With r²SCAN, we obtain for a neutral vacancy on the N sublattice (V_N) (site 2 of 2) in Y2ScZr3N6 [C2/m] (36-atom cell, from the pure elements) a defect formation energy of 4.11 eV.
With r²SCAN, we obtain for the CaYPd4Al2 (11-20) surface [P-6m2] (8.6 Å film) a mean distance to the nearest neighbour of 2.628 Å, a distance between the film's outermost nuclei of 6.616 Å and a shortest distance between two atoms of 2.508 Å.
Calculations on Nb4Co3Ni5 [Amm2] with GGA-PBEsol yield a mean distance from Ni to its 6 nearest neighbours of 2.360 Å.
Calculations on the CsPSSe2 (110) surface [Immm] (17.0 Å film) with r²SCAN yield an electron affinity of 3.31 eV.
Calculations on the Y2SnC (10-10) surface [P6_3/mmc] (12.4 Å film) with r²SCAN yield a surface energy of 1.40 J/m².
Calculations on a Sn-on-I substitution (Sn_I) (site 3 of 4) in BaPdI4O12 [P1] (12.5% Sn) with DD-RSH-CAM (remark: doubtful) yield a theoretical widest gap near the Fermi level of 2.876 eV. Experimentally, undoped BaPdI4O12 (P1) has a band gap of 1.97 eV (UV-vis diffuse reflectance).
With HSE, we obtain for Mg3Y2CuAu [Amm2] a volume of 23.4 Å³ per atom.
Calculations on Mn substituting for Sn (next to 1 Ge and 3 Sn) in Sn5Ge7 [P3] (1 in 15) with GGA-PBEsol yield a density of states within about 0.4 eV of the Fermi level of 0.185 states/eV per atom, a spin polarisation near the Fermi level of 12.75 %, a net spin moment of the cell of 3.913 μB and a largest spin moment on one atom of 3.521 μB.
With LDA, we obtain for a Pt-on-Si substitution (Pt_Si) (12-fold site) in C49 TiSi2 [Cmcm] (1 in 20) a density of states within about 0.4 eV of the Fermi level of 0.368 states/eV per atom.
Calculations on a neutral N interstitial in Cu8In3Sn [Cm] (36-atom cell) with HISS yield a density of states within about 0.4 eV of the Fermi level of 0.191 states/eV per atom.
With HISS, we obtain for the (100) surface of CdSbP [C2] (4.4 Å film) (remark: doubtful: it includes the strain energy of another functional's geometry) a surface energy of 0.44 J/m².
Calculations on an Os-on-Fe substitution (Os_Fe) in HfCrFeAl [F-43m] (1 in 8) with PBEsol+DMFT yield a largest lasting moment of a d shell in the paramagnet of 2.878 μB and a largest instantaneous moment of a d shell of 3.226 μB.
Calculations on Cu2SiS3 [Imm2] with MS0 yield a theoretical smallest direct gap of 0.596 eV. Experimentally, Cu2SiS3 (Cc) has a band gap of 2.56 eV (powder).
Calculations on the (100) surface of ScNb2Si2 [P4/mbm] (17.1 Å film) with HISS yield a theoretical band gap of 0.00 eV.
Calculations on the Co2Sb3 (11-20) surface [R-3c] (9.6 Å film) with GGA-PBEsol yield a density of states within about 0.2 eV of the Fermi level of 0.721 states/eV per atom.
Calculations on a Zr-on-Y substitution (Zr_Y) in YScPt [P31m] (1 in 9) with HSE yield a substitution energy of 0.46 eV.
Calculations on an isolated sheet of Th2S2SeH2 with r2SCAN+D4 yield an electron affinity of 4.38 eV.
Calculations on a Pt-on-Cu substitution (Pt_Cu) (site 1 of 2) in Ti8MnCu3 [P4/mmm] (1 in 12) with GGA-PBEsol yield a density of states within about 0.4 eV of the Fermi level of 1.004 states/eV per atom.
Calculations on Zr5Cu2Ga [I4/mmm] with r²SCAN yield a lattice constant a of 4.291 Å, a lattice constant c of 16.35 Å, a density of 7.202 g/cm³, a mean distance to the nearest neighbour of 2.879 Å and a mean distance from Ga to its 12 nearest neighbours of 3.063 Å.
Calculations on Zn2OS [I-42d] with SevenNet-0 (machine-learned potential) yield a bulk modulus of 82 GPa.
Calculations on a Ni-on-vanadium substitution (Ni_V) in B-V2O5 (1 in 8) with GGA-PBEsol yield a net spin moment of the cell of 1 μB and a largest spin moment on one atom of 0.637 μB.
Calculations on the (11-20) surface of NaPrS2 [R-3m] (4.1 Å film) with MACE-MPA-0 (machine-learned potential) yield a surface energy of 0.63 J/m².
Calculations on a neutral vacancy on the S sublattice (V_S) (4-fold site) in RbAlS2 [C2] (32-atom cell, from the pure elements) with r²SCAN (remark: doubtful: it includes the strain energy of another functional's geometry) yield a defect formation energy of 3.77 eV.
With MS1, we obtain for a neutral Ni vacancy in MoCo2Ni [I4/mmm] (32-atom cell, from the pure elements) (remark: doubtful: it includes the strain energy of another functional's geometry) a defect formation energy of 1.81 eV.
With GGA-PBEsol, we obtain for the ScZnIn2 (001) surface [Cmcm] (7.4 Å film) a work function of 3.98 eV.
Calculations on a Ga-on-Cd substitution (Ga_Cd) (site 2 of 3) in Cd5HgO6 [C2/m] (1 in 15) with GGA-PBEsol yield a substitution energy of -1.68 eV.
Calculations on TaNb14Rh [P4/mmm] with HSE12s yield a density of states within about 0.4 eV of the Fermi level of 1.003 states/eV per atom.
Calculations on the AgZnGaS3 (010) surface [Cm] (5.7 Å film) with HISS yield a theoretical band gap of 3.29 eV.
With GGA-PBEsol, we obtain for Pt3Sn [P63/mmc] a density of states within about 0.2 eV of the Fermi level of 0.585 states/eV per atom.
Calculations on Al2ZrO5 [Cmcm] with r²SCAN yield a mean electron mass of 1.45 electron masses.
With MACE-MPA-0 (machine-learned potential), we obtain for a neutral Sr vacancy in SrAgO2 [P4/mmm] (32-atom cell, from the pure elements) a defect formation energy of 6.24 eV.
With r2SCAN+rVV10, we obtain for a neutral vacancy on the C sublattice (V_C) (site 2 of 3) in BeB2C2 [Pmmn] (40-atom cell, from the pure elements) a defect formation energy of 4.92 eV.